First-principles data

formula; symmetry; system; experiment; theory; remark; result
C1 N3 Ti3 V1; P4mm; -; -; SevenNet-l3i5 (machine-learned potential); -; bulk elastic modulus 281 GPa
L12 PdCu3; -; -; PdCu3 (Fm-3m): Debye temperature = 323 K (calorimetric, disordered); PBEsol; -; "Poisson's ratio νH in the Hill approximation 0.351; polycrystalline longitudinal elastic wave velocity vl 5.014 km/s; transverse wave speed cT in a polycrystalline solid 2.404 km/s; ΘD (elastic) 349.3 K"
Al2 In1 Sc1; P4/mmm; -; -; PET-OMAD-S (machine-learned potential); -; atomic volume 18.5 Å^3/atom
BH3; Pm-3m; -; BH3 (P21/c): volume = 9.92 Å³/atom (diffraction); PET-OMat-S (machine-learned potential); -; atomic volume 5.5 Å^3/atom
Al1 Ga2 P2 Sb1; I-4m2; -; -; PBEsol; -; atomic volume 22.8 Å^3/atom
Al2 V1; P6/mmm; -; -; PBEsol; -; "basal-plane resistivity scaling figure of merit (ρ0λ) 12.07 10⁻¹⁶ Ω m²; ρλ figure of merit for c-axis transport 9.831 10⁻¹⁶ Ω m²"
ordered Sc0.5Al0.5N; P-4m2; ε_biax = -0.8% in the (001) plane; -; PBEsol; -; calculated E_gap 2.10 eV
Al1 As1 Ga2 P2; I-4m2; -; -; PET-OMAD-S (machine-learned potential); -; atomic volume 21.1 Å^3/atom
cubic BAs; F-43m; +2.4% uniaxial strain along [001]; unstrained BAs (F-43m): volume = 13.63 Å³/atom (diffraction); GFN1-xTB (tight binding); -; atomic volume 13.2 Å^3/atom
ordered ScAs0.25P0.75; Pm-3m; -; -; r²SCAN; -; calculated E_gap 0.00 eV
Mg1 Pb3 S4; Pm-3m; -; -; LAK; -; enthalpy of formation -0.83 eV atom⁻¹
aluminium arsenide; -; ε_biax = -1.6% in the (110) plane; unstrained AlAs (F-43m): volume = 22.67 Å³/atom (diffraction); PBEsol; -; atomic volume 22.3 Å^3/atom
ordered ZnS0.5Se0.5; P3m1; ε_biax = +1.6% in the (0001) plane; -; PBEsol on HSE06 bands + SOC; -; "directionally averaged electron mobility at 300 K 455.9 cm² V⁻¹ s⁻¹; average electron mobility in the strained plane at 300 K 455.0 cm² V⁻¹ s⁻¹; μe,⊥(300 K) along the strain-plane normal 457.6 cm² V⁻¹ s⁻¹; hole mobility μh at 300 K (averaged over directions) 63.21 cm² V⁻¹ s⁻¹; mean mobility of holes parallel to the strained plane at 300 K 82.05 cm² V⁻¹ s⁻¹; hole mobility μ⊥ at 300 K (perpendicular to the strain plane) 25.54 cm² V⁻¹ s⁻¹"
CaCu5-type YCu5; -; -; -; LDA; -; density of electronic states g(E) within roughly 0.2 eV on either side of the Fermi level 0.518 states/eV per atom
VNbCN; R3m; -; -; PBE; -; atomic volume 10.1 Å^3/atom
α-GeTe; R3m; at 4.5 GPa; -; GW (G0W0@PBEsol); doubtful: the gap is so narrow that the bands may be crossed or inverted; calculated min. direct gap 0.094 eV
antiperovskite K3BrO; -; -; -; r²SCAN; -; atomic volume 28.1 Å^3/atom
rutile tin(IV) oxide; P4_2/mnm; -; band gap = 3.5 eV (approximate); HSE06+D3(BJ); -; calculated min. direct gap 2.758 eV
HfAu2Al; Fm-3m; -; -; TPSS; doubtful; mean Fermi speed 7.996 10⁵ m/s
Cu3Au-type ZrIr3; -; -; volume = 15.33 Å³/atom (diffraction); LDA; -; atomic volume 15.1 Å^3/atom
omega-zirconium; -; -; -; EAM (force field); -; lowest q = 0 optical phonon frequency ν_opt (minus sign if imaginary) -63.99 cm^-1
NaCl-type barium monosulfide; -; -; smallest direct gap = 3.94 eV (NaCl type, single crystal, 2 K, direct gap at X point); GW (G0W0@PBEsol); -; calculated min. direct gap 3.514 eV
rock-salt NaBr; Fm-3m; +3% biaxial strain in the (111) plane; unstrained NaBr (Fm-3m): band gap = 7.4 eV; GLLB-SC; -; calculated min. direct gap 7.582 eV
Rb2NaRhF6; Fm-3m; -; volume = 15.31 Å³/atom (diffraction); PBEsol; -; atomic volume 15.3 Å^3/atom